{"formula": "cubic perovskite barium metatitanate", "case": "+2.4% (110) biaxial strain", "xc": "CHGNet 0.3.0 (machine-learned potential)", "volume [Å³ per atom]": 13.6, "measured": "unstrained BaTiO3 (Pm-3m): volume = 12.89 Å³/atom (diffraction)"}
{"formula": "GaAlN2", "sg": "P3m1", "xc": "DFT (r2SCAN)", "lowest optical phonon at the zone centre (negative if imaginary) [cm⁻¹]": 191.5}
{"formula": "gallium monophosphide", "sg": "P-6m2", "xc": "PET-MAD-S 1.6 (machine-learned potential)", "volume [Å³ per atom]": 17.4, "measured": "GaP (F-43m): volume = 20.24 Å³/atom (diffraction)"}
{"formula": "tetragonal silver metaniobate", "case": "under biaxial strain of +2% in the (001) plane, other dimensions fixed", "xc": "MACE-MPA-0 (machine-learned potential)", "energy relative to the unstrained cell [meV/atom]": 10.24, "mean in-plane stress, positive in tension [GPa]": 6.074}
{"formula": "MgCdZn2O4", "sg": "P3m1", "case": "P3m1 order with 30% unlike pairs", "xc": "MACE-MPA-0 (machine-learned potential)", "volume [Å³ per atom]": 13.4}
{"formula": "NiCo3Si8", "sg": "Cmmm", "case": "at 8 GPa", "xc": "PET-MAD-S 1.6 (machine-learned potential)", "volume [Å³ per atom]": 12.0}
{"formula": "Na2MoO4", "sg": "Fd-3m", "case": "+2% biaxial strain in the (001) plane, other dimensions held", "xc": "BLYP", "calculated band gap [eV]": 3.98, "measured": "unstrained Na2MoO4 (Fd-3m): optical gap = 4.57 eV (absorption edge from [F(R)hv]^2 plot, UV-Vis diffuse reflectance)"}
{"formula": "Zn3MgO4", "sg": "Cm", "case": "uniaxially strained by -1% along [001]", "xc": "DFT-PBEsol", "hole mass (harmonic mean over directions) [m_e]": 0.623, "energy relative to the unstrained cell [meV/atom]": 0.460, "uniaxial stress, positive in tension [GPa]": -1.136}
{"formula": "Al2NaAs2", "sg": "R-3m", "case": "constrained to the NaSn2As2 lattice", "xc": "rev-vdW-DF2", "mean distance to the nearest neighbour [Å]": 2.663, "mean distance from the Al site to its 3 nearest neighbours [Å]": 2.502}
{"formula": "cubic lanthanum aluminium oxide", "xc": "HSE06@PBE", "calculated band gap [eV]": 5.17, "measured": "LaAlO3 (amorphous): band gap = 5.6 eV"}
{"formula": "AuCo3", "sg": "Pm-3m", "case": "uniaxially strained by +3% along [111]", "xc": "EAM (force field)", "energy relative to the unstrained cell [meV/atom]": 7.228, "uniaxial stress, positive in tension [GPa]": 6.148}
{"formula": "MgCd2O3", "sg": "P-3m1", "case": "+1% biaxial strain in the (0001) plane", "xc": "DFT-PBE", "calculated band gap [eV]": 0.51}
{"formula": "Ca2HfZrO6", "sg": "P4/mmm", "case": "on the lattice of Sr2HfZrO6", "xc": "HSE06@PBE", "calculated band gap [eV]": 5.21}
{"formula": "Ti4CN3", "sg": "Pm-3m", "case": "at 5 GPa", "xc": "PET-MAD-S 1.6 (machine-learned potential)", "volume [Å³ per atom]": 9.5}
{"formula": "TiHfGe2", "sg": "Pmma", "xc": "PET-MAD-S 1.6 (machine-learned potential)", "remark": "without LO-TO splitting", "highest zone-center phonon frequency [cm⁻¹]": 268}
{"formula": "ReWS4", "sg": "P-6m2", "case": "at 2 GPa", "xc": "PBE+D3(BJ)", "density of states within about 0.2 eV of the Fermi level [states/eV per atom]": 0.535}
{"formula": "InGaN2", "sg": "P-4m2", "case": "at 1.5 GPa", "xc": "DFT (r2SCAN)", "calculated smallest direct gap [eV]": 0.684, "measured": "In0.5Ga0.5N (alloy, wurtzite, P63mc): band gap = 1.75 eV (film, 295 K, optical absorption)"}
{"formula": "sodium bismuth tetrafluoride", "sg": "R-3m", "xc": "DFT (LDA)", "static dielectric constant": 14.5}
{"formula": "alpha-plumbous oxide", "xc": "rev-vdW-DF2", "density [g/cm³]": 9.044, "mean distance to the nearest neighbour [Å]": 2.341, "lattice constant a [Å]": 4.033, "lattice constant c [Å]": 5.040, "shortest distance from Pb to another atom [Å]": 2.341, "measured": "density = 9.334 g/cm³ (litharge, tetragonal, X-ray), a = 3.97, c = 5.02 Å (α, tetragonal)"}
{"formula": "NiFeVGe", "sg": "F-43m", "xc": "DFT-PBE", "remark": "doubtful", "density of states within about 0.2 eV of the Fermi level [states/eV per atom]": 1.093, "mean Fermi velocity [10⁵ m/s]": 1.933, "spin polarisation near the Fermi level [%]": -41.22, "largest spin moment on one atom [μB]": 1.486}
{"formula": "Pb2Se2VO8Cl", "sg": "P2_1", "case": "at 2 GPa", "xc": "DFT (r2SCAN)", "lattice constant a [Å]": 8.230, "lattice constant b [Å]": 5.261, "lattice constant c [Å]": 10.54, "density [g/cm³]": 6.144, "mean distance to the nearest neighbour [Å]": 1.901, "shortest distance from O to its first shell of neighbours [Å]": 1.640, "measured": "Pb2Se2VO8Cl (monoclinic) at ambient pressure: density = 5.926 g/cm³ (calculated from X-ray cell); Pb2Se2VO8Cl (P21): a = 8.333, b = 5.317, c = 10.71 Å (single crystal, 293 K, single-crystal X-ray diffraction, on the paper's own axes)"}
{"formula": "CrF2", "sg": "P21/c", "case": "+2.25% uniaxial strain along [100], other dimensions held", "xc": "DFT (r2SCAN)", "mean electron effective mass [electron masses]": 2.56}
{"formula": "CoSnH3", "sg": "Cmcm", "case": "at 4 GPa", "xc": "DFT (LDA)", "volume [Å³ per atom]": 8.8}
{"formula": "FeRuBi2O6", "sg": "R3", "case": "+1% (0001) biaxial strain", "xc": "DFT-PBEsol", "lattice constant a [Å]": 5.674, "lattice constant c [Å]": 13.06, "density [g/cm³]": 9.177, "mean distance to the nearest neighbour [Å]": 2.078, "shortest distance from Fe to its first shell of neighbours [Å]": 1.984, "longest distance from Fe to its first shell of neighbours [Å]": 2.106}